Computed values

Formula  Symmetry  System  Theory  Remark  Result  experiment
(10$\bar{1}$0)-oriented Rb$_{2}$FrBr$_{3}$ surface  P$\bar{3}$m1, No. 164  4.3 Å slab  HSE06  -  ionisation energy 5.88 eV  -
InAg$_{5}$F$_{8}$  C2/m, No. 12  -  r2SCAN  -  calculated largest eigenvalue gap in the neighborhood of the Fermi level 0.900 eV; calculated HOMO-LUMO energy gap ΔE$_{HL}$ 0.900 eV  -
GaIn$_{3}$Se$_{2}$S$_{2}$  P3m1, No. 156  Te on the S site (site 4 of 4), on 1 of 12 sublattice sites  RS-DDH  -  calculated largest eigenvalue gap in the neighborhood of the Fermi level 1.488 eV; calculated HOMO-LUMO energy gap ΔE$_{HL}$ 1.488 eV  -
K$_{3}$H$_{2}$GeNO$_{3}$  P$\bar{1}$, No. 2  In on the Ge site, on 1 of 4 sublattice sites  PBEsol  -  ΔE$_{sub}$ 3.98 eV  -
MnZn$_{2}$PN$_{4}$  Fmm2, No. 42  In on the Zn site, on 1 of 8 sublattice sites  PBEsol  doubtful  net magnetic moment of the simulation cell (spin only) 0.000 μ_B; largest atomic spin magnetic moment 3.396 μ_B  -
Ca5SbP2  I4/mcm  neutral Ca interstitial, 32-atom cell  HSE06  -  density of states within about 0.4 eV of the Fermi energy 0.188 states/eV per atom  -
IrFeV$_{6}$  Pm$\bar{3}$, No. 200  -  r2SCAN+rVV10  -  density of states within about 0.4 eV of the Fermi energy 0.703 states/eV per atom  -
(010)-oriented Sn$_{2}$RuLa$_{5}$ surface  Pbam, No. 55  12.5 Å slab  r2SCAN+D3(BJ)+SOC  doubtful: it includes the strain energy of another functional's geometry  specific surface energy 1.03 J/m2  -
Sc2In2GaN5  C2/m  (100) surface, 4.6 Å film  PET-OMat-S+D3(BJ) (machine-learned potential)  -  specific surface energy 2.67 J/m2  -
TaHf$_{3}$VS$_{10}$  P3m1, No. 156  neutral Hf interstitial, 45-atom supercell  r2SCAN+D3(BJ)  -  maximum displacement of a host atom from its unrelaxed position 0.217 Å  -
Sb4As2Te3Se  Cm  -  rev-vdW-DF2  -  density of states within about 0.4 eV of the Fermi energy 0.271 states/eV per atom; energy of mixing ΔE$_{mix}$ (reference states: Sb$_{2}$AsTe$_{2}$ and Sb$_{2}$AsSe$_{2}$, both in space group C2/m) 6.672 meV per atom  -
(101)-oriented Sr$_{2}$SbBr surface  I4$_{1}$/amd, No. 141  11.6 Å slab  HSE12  -  calculated direct band gap 2.091 eV  -
Al$_{3}$PAsSb  C222, No. 21  neutral Sb vacancy (site 2 of 2), 72-atom supercell, elemental reference states  MS1  doubtful: it includes the strain energy of another functional's geometry  formation energy 2.17 eV  -
(010)-oriented TlLi$_{2}$Cl$_{3}$ surface  Immm, No. 71  10.2 Å slab  r2SCAN+SOC  -  calculated direct band gap 4.231 eV  -
Ni4ZnO8  R-3m  Co substituting for Ni (site 1 of 2), 1 in 8  r2SCAN+rVV10  not the ground state; doubtful  ΔE$_{sub}$ 0.07 eV  -
PtRhMo$_{2}$  P4/mmm, No. 123  neutral antisite Pt on the Rh sublattice, 32-atom supercell, elemental reference states  rev-vdW-DF2  doubtful: it includes the strain energy of another functional's geometry  formation energy -0.08 eV  -
Pt$_{2}$HfMgSb$_{2}$  I$\bar{4}$2d, No. 122  -  mBEEF  doubtful: it includes the strain energy of another functional's geometry  E$_{form}$ -1.05 eV atom⁻¹  -
NiYb$_{2}$BaO$_{5}$  Immm, No. 71  -  MACE-MPA-0 (machine-learned potential)  -  volume per atom 13.2 A^3/atom  volume 13.11 Å³/atom (diffraction)
NbZr$_{4}$N$_{5}$  R$\bar{3}$m, No. 166  neutral C interstitial, 30-atom supercell, elemental reference states  SevenNet-l3i5 (machine-learned potential)  -  formation energy 2.97 eV  -
Al$_{3}$ZnNi$_{4}$  P4/mmm, No. 123  Ga on the Al site (site 1 of 2), on 1 of 12 sublattice sites  vdW-DF3-opt2  -  density of states within about 0.4 eV of the Fermi energy 0.466 states/eV per atom  -
diamond cubic silicon  Fd$\bar{3}$m, No. 227  substitutional Ir, on 1 of 54 sublattice sites  PBEsol  doubtful: the moment doesn't fit the electron count, so bands are partly filled on this k-mesh  net magnetic moment of the simulation cell (spin only) 0.750 μ_B; largest atomic spin magnetic moment 0.112 μ_B  -
Ir2Si  Pnma  Mn substituting for Si, 1 in 8  LDA  -  density of states within about 0.4 eV of the Fermi energy 0.561 states/eV per atom; spin polarization around the Fermi energy 11.02 %; net magnetic moment of the simulation cell (spin only) 2.976 μ_B; largest atomic spin magnetic moment 2.690 μ_B  -
Ba3Ga4Si2  C2/m  Al substituting for Si, 1 in 6  PBEsol  -  density of states within about 0.4 eV of the Fermi energy 0.529 states/eV per atom  -
Mg6RhAg2  P-3m1  (10-10) surface, 8.0 Å film  r2SCAN+SOC  doubtful  density of states within about 0.2 eV of the Fermi energy 0.454 states/eV per atom  -
Sr$_{2}$As$_{5}$P  Cm, No. 8  -  MACE-MPA-0 (machine-learned potential)  -  volume per atom 25.0 A^3/atom  -
(010)-oriented Ni$_{2}$Sr$_{2}$As$_{2}$N surface  C2/m, No. 12  5.9 Å slab  r2SCAN+rVV10  -  electron work function 3.73 eV  -
AlGa$_{3}$Ir$_{4}$Ca$_{2}$  P$\bar{4}$m2, No. 115  neutral Ga vacancy (4-fold site), 30-atom supercell  optB88-vdW  -  density of states within about 0.4 eV of the Fermi energy 0.482 states/eV per atom  -
IrCo5Al2  Amm2  neutral Al-on-Ir antisite, 32-atom cell  PBEsol+DMFT  -  largest long-lived d-shell local moment in the paramagnetic state 0.714 μ_B; largest instantaneous d-shell magnetic moment 1.557 μ_B  -
(110)-oriented CaSr$_{2}$ surface  I4/mmm, No. 139  8.7 Å slab  HSE06  -  calculated bandgap energy 0.00 eV  -
NbSc$_{3}$O  R$\bar{3}$m, No. 166  Sn on the Nb site, on 1 of 7 sublattice sites  HSE06  -  ΔE$_{sub}$ -3.76 eV  -
NiCoZn$_{2}$Mg$_{4}$F$_{16}$  P$\bar{1}$, No. 2  -  r2SCAN  -  density 4.055 g/cm3; mean NN distance 1.983 Å; lattice parameter a 6.165 Å; b lattice parameter 7.255 Å; c-axis length 7.257 Å; Co–neighbour distance averaged over the 6 closest atoms 2.033 Å  -
B2 InPd  -  -  WC  -  density of states within about 0.4 eV of the Fermi energy 0.350 states/eV per atom  -